Cu3AgIn3Sn intermetallic [#25]
functional: PET-OMat-S (machine-learned potential)
modulus of rigidity (Hill average): 20.54 GPa
Young's modulus (Voigt–Reuss–Hill average): 55.59 GPa
maximum zone-centre vibrational frequency of the computational cell: 178.8 cm⁻¹
Cu4In3Sn–Ag4In3Sn mixing energy (Pmm2 endmembers as reference): 19.52 meV/atom
Voigt-Reuss-Hill Poisson ratio ν_VRH: 0.353
longitudinal wave velocity of the polycrystalline aggregate: 3.322 km/s

In4Al2P2As3Sb [#1]
functional: PET-MAD-S 1.6 (machine-learned potential)
modulus of rigidity (Hill average): 30.10 GPa
Young's modulus (Voigt–Reuss–Hill average): 77.40 GPa
maximum zone-centre vibrational frequency of the computational cell: 396.1 cm⁻¹
Al6P2As3Sb–In6P2As3Sb mixing energy (Cm endmembers as reference): -1.837 meV/atom
Voigt-Reuss-Hill Poisson ratio ν_VRH: 0.286
HV (empirical estimate): 4.545 GPa

aluminum nitride [#225]
functional: PET-MAD-S 1.6 (machine-learned potential)
modulus of rigidity (Hill average): 202.0 GPa
Young's modulus (Voigt–Reuss–Hill average): 468.8 GPa
elastic stiffness c11: 388.4 GPa
elastic stiffness c12: 150.7 GPa
elastic stiffness c44: 288.3 GPa
Voigt-Reuss-Hill Poisson ratio ν_VRH: 0.160
experiment: AlN (P63mc): shear modulus 131 GPa (ceramic, average over several tests, plate impact tests), Young's modulus 345 GPa (bulk value), Poisson's ratio 0.24 (ceramic, substrate material)

HfWN2 [P-6m2]
functional: PET-OMat-S (machine-learned potential)
modulus of rigidity (Hill average): 190.1 GPa
Young's modulus (Voigt–Reuss–Hill average): 472.7 GPa
elastic stiffness c11: 561.0 GPa
elastic stiffness c12: 146.6 GPa
elastic stiffness c13: 185.6 GPa
elastic stiffness c33: 608.5 GPa

Sb4S3Se3 [#6]
functional: PET-MAD-S 1.6+D3(BJ) (machine-learned potential)
modulus of rigidity (Hill average): 13.33 GPa
Young's modulus (Voigt–Reuss–Hill average): 33.27 GPa
Voigt-Reuss-Hill Poisson ratio ν_VRH: 0.248

Ni2InSb [Pmn21]
functional: PET-OMat-S (machine-learned potential)
modulus of rigidity (Hill average): 29.06 GPa
Young's modulus (Voigt–Reuss–Hill average): 78.52 GPa

W4GaInCu2O16 [#5]
functional: CHGNet 0.3.0 (machine-learned potential)
modulus of rigidity (Hill average): 33.75 GPa
Young's modulus (Voigt–Reuss–Hill average): 91.33 GPa
maximum zone-centre vibrational frequency of the computational cell: 765.2 cm⁻¹
CuInW2O8–CuGaW2O8 mixing energy (C2/c endmembers as reference): 5.387 meV/atom
Voigt-Reuss-Hill Poisson ratio ν_VRH: 0.353
longitudinal wave velocity of the polycrystalline aggregate: 4.416 km/s

AgInTe2 [I-42d]
functional: DFT-LDA
modulus of rigidity (Hill average): 15.62 GPa
Young's modulus (Voigt–Reuss–Hill average): 42.42 GPa
elastic stiffness c11: 62.49 GPa
elastic stiffness c12: 43.55 GPa
elastic stiffness c13: 43.48 GPa
elastic stiffness c33: 62.01 GPa

FeCo2Ni3 intermetallic [#99]
functional: EAM (force field)
modulus of rigidity (Hill average): 67.18 GPa
Young's modulus (Voigt–Reuss–Hill average): 177.7 GPa
elastic stiffness c11: 288.8 GPa
elastic stiffness c12: 66.87 GPa
elastic stiffness c13: 146.4 GPa
elastic stiffness c33: 203.6 GPa

FeCo7 intermetallic [#187]
functional: MEAM (force field)
modulus of rigidity (Hill average): 77.86 GPa
Young's modulus (Voigt–Reuss–Hill average): 207.3 GPa
maximum zone-centre vibrational frequency of the computational cell: 305.4 cm⁻¹
ΔH_mix from the P63/mmc end members Co and Fe: -33.01 meV/atom
Voigt-Reuss-Hill Poisson ratio ν_VRH: 0.331
longitudinal wave velocity of the polycrystalline aggregate: 5.959 km/s

Ti2TaPd3Si3 [Amm2]
functional: SevenNet-0 (machine-learned potential)
modulus of rigidity (Hill average): 38.78 GPa
Young's modulus (Voigt–Reuss–Hill average): 107.7 GPa
maximum zone-centre vibrational frequency of the computational cell: 367.8 cm⁻¹
Voigt-Reuss-Hill Poisson ratio ν_VRH: 0.389
longitudinal wave velocity of the polycrystalline aggregate: 5.066 km/s
polycrystalline transverse sound velocity: 2.158 km/s

Cs4F2ICl [P4/m]
functional: SevenNet-l3i5 (machine-learned potential)
modulus of rigidity (Hill average): 5.45 GPa
Young's modulus (Voigt–Reuss–Hill average): 14.39 GPa
maximum zone-centre vibrational frequency of the computational cell: 197.4 cm⁻¹
Voigt-Reuss-Hill Poisson ratio ν_VRH: 0.320
longitudinal wave velocity of the polycrystalline aggregate: 2.290 km/s
polycrystalline transverse sound velocity: 1.179 km/s

CuInTe2 [I-42d]
functional: CHGNet 0.3.0 (machine-learned potential)
modulus of rigidity (Hill average): 1.67 GPa
Young's modulus (Voigt–Reuss–Hill average): 4.94 GPa
elastic stiffness c11: 43.70 GPa
elastic stiffness c12: 41.64 GPa
elastic stiffness c13: 39.88 GPa
elastic stiffness c33: 41.94 GPa
experiment: Young's modulus 64 GPa (chalcopyrite, ultrasound)

Si6Ge3CSn2 [#8]
functional: PET-OMat-S (machine-learned potential)
modulus of rigidity (Hill average): 41.71 GPa
Young's modulus (Voigt–Reuss–Hill average): 104.8 GPa
maximum zone-centre vibrational frequency of the computational cell: 629.0 cm⁻¹
Voigt-Reuss-Hill Poisson ratio ν_VRH: 0.256
HV (empirical estimate): 6.298 GPa
longitudinal wave velocity of the polycrystalline aggregate: 5.570 km/s

mercury zinc cadmium telluride Hg2ZnCdTe4 [#121]
functional: GGA-PBE
modulus of rigidity (Hill average): 17.17 GPa
Young's modulus (Voigt–Reuss–Hill average): 45.40 GPa
maximum zone-centre vibrational frequency of the computational cell: 183.1 cm⁻¹
HgZnTe2–HgCdTe2 mixing energy (P-4m2 endmembers as reference): -0.475 meV/atom
Voigt-Reuss-Hill Poisson ratio ν_VRH: 0.322
longitudinal wave velocity of the polycrystalline aggregate: 3.134 km/s

GaCu2BSe4 [#82]
functional: PET-MAD-S 1.6+D3(BJ) (machine-learned potential)
modulus of rigidity (Hill average): 36.91 GPa
Young's modulus (Voigt–Reuss–Hill average): 95.43 GPa
elastic stiffness c11: 109.1 GPa
elastic stiffness c12: 60.78 GPa
elastic stiffness c13: 61.16 GPa
elastic stiffness c33: 106.1 GPa

Pd5Pt3 intermetallic [#139]
functional: PET-OMat-S (machine-learned potential)
modulus of rigidity (Hill average): 46.45 GPa
Young's modulus (Voigt–Reuss–Hill average): 129.1 GPa
maximum zone-centre vibrational frequency of the computational cell: 221.0 cm⁻¹
ΔH_mix from the Fm-3m end members Pt and Pd: -44.89 meV/atom
Voigt-Reuss-Hill Poisson ratio ν_VRH: 0.389
longitudinal wave velocity of the polycrystalline aggregate: 4.116 km/s

MgO [F-43m]
functional: r²SCAN
modulus of rigidity (Hill average): 50.78 GPa
Young's modulus (Voigt–Reuss–Hill average): 134.3 GPa
elastic stiffness c11: 155.6 GPa
elastic stiffness c12: 111.0 GPa
elastic stiffness c44: 87.22 GPa
experiment: MgO (Fm-3m): Young's modulus 310 GPa (at room temperature, on a single crystal); MgO (phase not stated): shear modulus 132 GPa (100 K, isotropic average)

Hf4Zr2C5N [Pm]
functional: PET-OMat-S (machine-learned potential)
modulus of rigidity (Hill average): 170.1 GPa
Young's modulus (Voigt–Reuss–Hill average): 410.3 GPa
maximum zone-centre vibrational frequency of the computational cell: 648.3 cm⁻¹
Hf2ZrN3–Hf2ZrC3 mixing energy (P2/m endmembers as reference): -43.48 meV/atom
Voigt-Reuss-Hill Poisson ratio ν_VRH: 0.206
longitudinal wave velocity of the polycrystalline aggregate: 6.559 km/s

BiSb3Se2S4 [Cm]
functional: PET-OMAD-S+D3(BJ) (machine-learned potential)
modulus of rigidity (Hill average): 22.49 GPa
Young's modulus (Voigt–Reuss–Hill average): 58.19 GPa
maximum zone-centre vibrational frequency of the computational cell: 263.3 cm⁻¹
Voigt-Reuss-Hill Poisson ratio ν_VRH: 0.294

Ta3Al3C5 [Cm]
functional: MACE-MPA-0 (machine-learned potential)
modulus of rigidity (Hill average): 105.5 GPa
Young's modulus (Voigt–Reuss–Hill average): 269.0 GPa
maximum zone-centre vibrational frequency of the computational cell: 648.9 cm⁻¹

silver copper bromide AgCuBr2 [#160]
functional: PET-OMat-S (machine-learned potential)
modulus of rigidity (Hill average): 6.88 GPa
Young's modulus (Voigt–Reuss–Hill average): 19.32 GPa
elastic stiffness c11: 41.70 GPa
elastic stiffness c12: 25.62 GPa
elastic stiffness c13: 28.91 GPa
elastic stiffness c33: 60.54 GPa

LiNiCdIn intermetallic [#216]
functional: PET-OMat-S (machine-learned potential)
modulus of rigidity (Hill average): 36.55 GPa
Young's modulus (Voigt–Reuss–Hill average): 93.88 GPa
elastic stiffness c11: 97.58 GPa
elastic stiffness c12: 60.10 GPa
elastic stiffness c44: 57.02 GPa
Voigt-Reuss-Hill Poisson ratio ν_VRH: 0.284

titanium vanadium silicide Ti3VSi4 [#47]
functional: MACE-MPA-0 (machine-learned potential)
modulus of rigidity (Hill average): 48.92 GPa
Young's modulus (Voigt–Reuss–Hill average): 131.2 GPa
Voigt-Reuss-Hill Poisson ratio ν_VRH: 0.341